DFT results

| Formula | Space group | experiment | Functional | Result |
|---|---|---|---|---|
| HfCoPtZn | No. 216 | - | r2SCAN meta-GGA | ωp 3.93 eV; square root of the mean-square Fermi velocity 5.72 ×10⁵ m/s; ρλ 18.6 ×10⁻¹⁶ Ω m² |
| LaAuGaAl2 | No. 44 | - | r2SCAN meta-GGA | wavelength of the dip in R(λ) 460 nm; reflectivity at the dip 53 % |
| Ca8Ga2Ge | No. 12 | - | r2SCAN meta-GGA | N_3d(EF) of Ca in states/(eV·Ca atom) 0.34; N_4s(EF) of Ga in states/(eV·Ga atom) 0.018; N_4p(EF) of Ga in states/(eV·Ga atom) 0.18; N_4s(EF) of Ge in states/(eV·Ge atom) 0.017; N_4p(EF) of Ge in states/(eV·Ge atom) 0.15 |
| La4GeBi | No. 15 | - | r2SCAN meta-GGA | Ge-site Vzz 13.3 ×10²¹ V/m²; quadrupole asymmetry parameter for germanium 0.25; magnitude of e²qQ/h at the Ge site 62.9 MHz; highest Ge NQR frequency 10.4 MHz; Bi-site Vzz 15.5 ×10²¹ V/m²; quadrupole asymmetry parameter for bismuth 0.44 |
| BaZnAlGe2 | No. 119 | - | r2SCAN meta-GGA | cell volume per atom 23 Å^3/atom |
| Hf2MoRu | No. 123 | - | r2SCAN meta-GGA | N_5d(EF) of Hf in states/(eV·Hf atom) 0.54; N_4d(EF) of Mo in states/(eV·Mo atom) 1.52; N_4d(EF) of Ru in states/(eV·Ru atom) 0.52 |
| Pd5AuBi | P4/mmm | - | r2SCAN meta-GGA | unscreened intraband plasma energy 5.44 eV; lowest principal unscreened plasma frequency 5.14 eV; lowest-energy plasmon 21.88 eV; quasi-static Q_LSPR (−ε1/ε2) at 633 nm 0.50; solar absorptance αs (opaque) 34 %; fraction of daylight transmitted by a 10-nm-thick film 26 % |
| LuCoGa5 | No. 123 | - | r2SCAN meta-GGA | unscreened intraband plasma energy 4.86 eV; lowest principal unscreened plasma frequency 3.76 eV; lowest-energy plasmon 15.08 eV; solar absorptance αs (opaque) 42 %; fraction of daylight transmitted by a 10-nm-thick film 17 %; width of the hyperbolic frequency range 0.00 eV |
| Ca2Mg3Zn4 | C2/m | - | r2SCAN meta-GGA | nearest-neighbour Zn–Zn distance 2.43 Å; distance between the nearest magnesium and zinc atoms 2.77 Å; distance between the nearest calcium and zinc atoms 3.05 Å |
| LiPd2Pb | No. 225 | volume 16.26 Å³/atom (diffraction) | r2SCAN meta-GGA | cell volume per atom 17 Å^3/atom |
| SrZnGa2Si | No. 44 | - | r2SCAN meta-GGA | formation enthalpy -0.4 eV/atom |
| ScPSe3S | No. 2 | - | r2SCAN+rVV10 | electron effective mass me* at 23° from a 0.61 m₀; effective mass of electrons (22° from the normal to the a–c plane) 0.87 m₀; electron effective mass in a direction tilted 24 degrees from the perpendicular to the ab plane 2.5 m₀ |